First-principles data

hcp cobalt, +3% shear strain between [1-100] and [0001]
functional: LDA (VWN)
density of states within about 0.2 eV of the Fermi level: 0.892 states/eV per atom
mean Fermi velocity: 3.373 10⁵ m/s
spin polarisation near the Fermi level: -57.16 %
largest spin moment on one atom: 1.592 μB
lab value: unstrained Co (P63/mmc): ordered moment 1.71 μB (powder, for Co)

ordered K₀.₅Rb₀.₅AgO₂ [Amm2, no. 38], at 5 GPa
functional: DFT-HSE06
computed band gap: 2.33 eV

ZrZnAl₂ [P4/mmm, no. 123]
functional: SCAN
density of states within about 0.2 eV of the Fermi level: 0.240 states/eV per atom

SrMgGaGe2 [I-4m2]
functional: DFT-HSE06
computed band gap: 0.00 eV

Be₂Cd₃STe₄ [Imm2, no. 44]
functional: DFT-r2SCAN
formation energy: -0.57 eV per atom

InSbSe₄ [C2/m, no. 12]
functional: optB88-vdW
bulk modulus: 43 GPa

Au2ZnGeTe4 [I-42m]
functional: PET-MAD-S 1.6 (machine-learned potential)
volume: 30.0 Å³ per atom

In2GaAl2As5 [I-4m2]
functional: DFT-PBEsol
volume: 24.8 Å³ per atom

Cu4Al [C2/m]
functional: DFT-r2SCAN
density of states within about 0.2 eV of the Fermi level: 0.282 states/eV per atom
Drude plasma energy (mean over directions): 8.637 eV
resistivity times mean free path, ρλ (mean over directions): 7.374 10⁻¹⁶ Ω m²

monoclinic zinc tungstate, +1.2% uniaxial strain along [001]
functional: r²SCAN+D3(BJ)
mean electronic relative permittivity: 4.913
long-wavelength refractive index (mean over directions): 2.216
lab value: unstrained ZnWO4 (P2/c): refractive index 2.19 (single crystal, at 633 nm)

YRuCu [Imma, no. 74]
functional: PET-OMat-S (machine-learned potential)
formation energy: -0.28 eV per atom

Pb₃C₂Ge [Imm2, no. 44]
functional: DFT-PBEsol
bulk modulus: 68 GPa

La₂FeAlO₆ [I4/m, no. 87], +1.5% biaxial strain in the (001) plane
functional: DFT-r2SCAN
remark: not the ground state
lowest optical phonon at the zone centre (negative if imaginary): -92.97 cm⁻¹

MgTe (magnesium telluride) [F-43m, no. 216], +1.6% uniaxial strain along [001]
functional: DSH
computed band gap: 3.67 eV
lab value: unstrained MgTe (F-43m): band gap 3.6 eV

ordered VI₀.₇₅Br₁.₂₅ [Cm, no. 8]
functional: r²SCAN+D3(BJ)
remark: not the ground state
net magnetic moment: 1.00 μB per atom

CsSbCl6 [R-3]
functional: mBEEF
remark: doubtful
hole mass (harmonic mean over directions): 7.318 m_e